TlBiSeTe (space group R3m) by HSE06@PBE → computed smallest direct gap 0.432 eV
HgZnSeTe (space group R3m) by r²SCAN → computed band gap 0.00 eV
Pt2Pd4Si3 (space group Amm2), Zn substituting for Pd (site 1 of 3), 1 in 16 by LAK (remark: doubtful: it includes the strain energy of another functional's geometry) → substitution energy 0.86 eV
CaPbTi2O6 (space group Pmm2) by BLYP (remark: doubtful: it relaxed to a cell whose proportions differ from the given one's by over 8%) → formation energy -2.96 eV per atom
ZrTaIr2Si2 (space group Pmn21), (100)-oriented surface, 5.8 Å film by r²SCAN → work function 4.61 eV
NaI (space group Fm-3m), Te substituting for I, 1 in 16 by PBEsol → net spin moment of the cell 1 μB, largest spin moment on one atom 0.369 μB
rock-salt CsCl (space group Fm-3m), (001)-oriented surface, 10.3 Å film by PBE → electron affinity 1.12 eV
Si2CGe (space group Pmn21) by PBE (remark: doubtful: it includes the strain energy of another functional's geometry) → formation energy 0.19 eV per atom
BaSi, (001) film, about 10 Å thick, with Sr for the outermost Ba by PBEsol → work function 3.02 eV
MgCdZn6O8 (space group Cm) by HSE06@PBE → computed band gap 2.53 eV
Pt, (001) film, about 10 Å thick, with Rh for the outermost Pt by PBE → work function 5.16 eV
Sb4Se3Te3 (space group C2/m), sheet, 2 layers by PBE+D3(BJ) → electron affinity 4.57 eV
TiV2WO10 (space group Pmn21) by PBE → volume 16.1 Å³ per atom
Al3N2As (space group Imm2), neutral vacancy on the arsenic sublattice (V_As), 30-atom cell, from the pure elements by MACE-MPA-0 (machine-learned potential) → formation energy 1.93 eV
face-centered cubic Pd, (111)-oriented surface, 4.5 Å film by PBE → work function 5.22 eV; vs experiment: work function 5.55 eV ((111) face)
Zn3S2Se (space group Cm), substitutional antimony impurity at the sulfur site (Sb_S) (site 1 of 4), 12.5% Sb by r²SCAN → lattice constant a 14.37 Å, lattice constant b 3.895 Å, lattice constant c 9.454 Å, mean distance from the doped site to its 4 nearest neighbours 2.558 Å, change in volume per atom 3.186 %
Al2O3 (space group R3m), (11-20)-oriented surface, 7.5 Å film by LDA → electron affinity 3.79 eV; vs experiment: Al2O3 (phase not stated): electron affinity 1 eV
CoB (space group Pnma) by PBE (remark: doubtful) → density of states within about 0.2 eV of the Fermi level 0.216 states/eV per atom
wurtzite MgTe (space group P63mc), (10-10) surface, 11.9 Å film by SCAN → ionization energy 6.06 eV
Hf5CN4 (space group R-3m), neutral vacancy on the nitrogen sublattice (V_N) (site 1 of 2), 30-atom cell, from the pure elements by PBEsol → formation energy 3.52 eV
Cs2SnCl6 (space group Fm-3m), (111)-oriented surface, 5.8 Å film by revPBE → ionization energy 6.69 eV
Ga2AlAs2Sb (space group Cm) by HSE06@PBE → computed smallest direct gap 1.019 eV
MgZnS2 (space group R3m), (11-20)-oriented surface, 3.9 Å film by GLLB-SC → computed band gap 5.86 eV
SnGeH, sheet, with Br for the outermost H by PBE → work function 5.73 eV
MgZnHfSnO6 (space group R3) by PBEsol → computed band gap 3.07 eV
TiS2, As substituting for S in a sheet, 1 in 24 by PBE → work function 6.00 eV
PdAuSn8 (space group C222), (010)-oriented surface, 5.8 Å film by PET-OMat-S (machine-learned potential) → surface energy 0.28 J/m²
WMoS2Te2 (space group P3m1), neutral vacancy on the molybdenum sublattice (V_Mo) (next to 6 S), 36-atom cell, from the pure elements by MACE-MPA-0+D3(BJ) (machine-learned potential) → formation energy 4.57 eV
spinel CuTiCrS4 (space group Imma) by SevenNet-0 (machine-learned potential) → formation energy -0.93 eV per atom
SbP (space group Aem2), sheet, 1 layer by PBE+D3(BJ) → formation energy 0.42 eV per atom
InGaN2 (space group P3m1), (11-20)-oriented surface, 5.0 Å film by PBE+D3(BJ) → computed band gap 0.65 eV; vs experiment: In0.5Ga0.5N (alloy, wurtzite, P63mc): band gap 1.75 eV (film, 295 K, optical absorption)
FeMoSi2 (space group P21), (001)-oriented surface, 4.7 Å film by PBE (remark: doubtful: it includes the strain energy of another functional's geometry) → surface energy 2.28 J/m²